First-principles data

vdW-DF-C09 predicts that a neutral Se vacancy (V_Se) (site 1 of 4) in a sheet of Sn3GeS4Se4 (supercell of 36 atoms) has an ionization potential of 5.77 eV.

HISS gives a (11-20) slab of ZnTe (#181) (film 11.4 angstroms in thickness) an ionization potential of 5.52 eV. In the lab, ZnTe (F-43m) shows an ionisation energy of 5.79 eV.

HSE06+D3 gives a 2D slab of Zr3SSe5 (#157) (1 ML) an ionization potential of 6.31 eV.

r2SCAN meta-GGA gives a (010) slab of Cd4ZnS3Se2 (#8) (film 4.1 angstroms in thickness) an ionization potential of 6.15 eV.

HLE17 gives a 2D slab of Sr2SeBr2 (#166) (N = 2 layers) an ionization potential of 8.13 eV.

GGA-PBEsol predicts that the (100) surface of orthorhombic BeSiN2 (Pna21) (5.0 Å film) has an ionization potential of 5.81 eV.

r2SCAN meta-GGA predicts that a (111) slab of Cs2MnBr6 (#225) (film 12.2 angstroms in thickness) has an ionization potential of 6.25 eV.

MVS predicts that the (0001) surface of Mg3BN3 (P63/m) (4.5 Å film) has an ionization potential of 5.12 eV.

HISS+SOC gives a 2D slab of WMoS3Se (#26) (N = 3 layers) (remark: doubtful) an ionization potential of 6.28 eV.

N12 predicts that a (11-20) slab of BiSF (#186) (film 6.0 angstroms in thickness) has an ionization potential of 5.53 eV.

HISS predicts that a (010) slab of Cd4HgSeTe4 (#8) (film 6.8 angstroms in thickness) has an ionization potential of 5.93 eV.

DFT-LDA predicts that a (11-20) slab of CsYMnBr6 (#149) (film 10.5 angstroms in thickness) has an ionization potential of 5.79 eV.

N12 gives a (010) slab of Mg2C3 (#12) (film 7.0 angstroms in thickness) an ionization potential of 3.84 eV.

r2SCAN+D3(BJ) predicts that a sheet of InGaSe2 (Pmm2) (1 layer) has an ionization potential of 6.04 eV.

r2SCAN meta-GGA gives a (001) slab of CdSe (#136) (film 8.6 angstroms in thickness) an ionization potential of 6.05 eV. In the lab, CdSe (P63mc) shows an ionisation energy of 6.62 eV (photoemission).

EV93 predicts that a (10-10) slab of GaAl2As3 (#186) (film 10.4 angstroms in thickness) has an ionization potential of 4.95 eV.